Simulation summary

According to DFT (PBE), fcc Pt has a density of states within about 0.2 eV of the Fermi level of 1.899 states/eV per atom, a mean Fermi velocity of 4.014 10⁵ m/s, a shear modulus (Hill average) of 53.99 GPa, a Young's modulus (Hill average) of 150.9 GPa, an elastic constant C44 of 63.82 GPa and a transverse speed of sound in a polycrystal of 1.614 km/s. In experiments on Pt (Fm-3m), the shear modulus is 60.8 GPa (fcc (A1)), the Young's modulus is 167 GPa (293 K), the C44 is 77 GPa (extrapolated to 0 K) and the transverse speed of sound is 1681 m/s (polycrystal, 293 K). According to PET-OMat-S (machine-learned potential), SnSi4C5 (R3m) has a bulk modulus of 178 GPa. At the DFT (PBEsol) level, elpasolite Cs2NaBiBr6 (remark: without LO-TO splitting) shows a highest zone-center phonon frequency of 173 cm-1. At the HSE06@PBE level, Pb2CaMoO6 (Fm-3m) (on the lattice of Ba2CaMoO6) shows a calculated smallest direct gap of 3.419 eV.